## KReBr6 (C2/c)
r²SCAN+rVV10 results
mean atomic volume: 30 Å3/atom

## Y5SiTe5 (C2/m)
r²SCAN+rVV10 results
mean atomic volume: 31 Å3/atom

## AgIn5 (P4/mmm)
r2SCAN meta-GGA results
mean atomic volume: 24 Å3/atom

## Gd2Ti2O5Te2 (I4/mmm)
r²SCAN+rVV10 results
mean atomic volume: 18 Å3/atom

## Nb2Ir2SnGe (Pm)
r2SCAN meta-GGA results
mean atomic volume: 19 Å3/atom

## YAgTeS (P2_1)
r²SCAN+rVV10 results
mean atomic volume: 25 Å3/atom

## Sr5MnN5 (C2/m)
r2SCAN meta-GGA results
mean atomic volume: 21 Å3/atom

## SrAu2In (P6_3/mmc)
r2SCAN meta-GGA results
mean atomic volume: 25 Å3/atom

## BaTaF7 (P2_1/c)
r2SCAN meta-GGA results
mean atomic volume: 17 Å3/atom

## Hf3PdPt12 (P4/mmm)
r2SCAN meta-GGA results
mean atomic volume: 16 Å3/atom

## AgCu7F12 (Im-3)
r2SCAN meta-GGA results
mean atomic volume: 12 Å3/atom

## Ti3Ag4 (I4/mmm)
r2SCAN meta-GGA results
mean atomic volume: 17 Å3/atom

## ErPt2 Laves phase
r2SCAN meta-GGA results
mean atomic volume: 18 Å3/atom
experimental value: volume = 18.11 Å³/atom (diffraction)

## K2CePuO6 (Fm-3m)
r2SCAN meta-GGA results
mean atomic volume: 16 Å3/atom

## C8H4Cu2IN5 (C2/c)
r²SCAN+rVV10 results
mean atomic volume: 12 Å3/atom

## Zr2C (P4_2/mnm)
r2SCAN meta-GGA results
mean atomic volume: 17 Å3/atom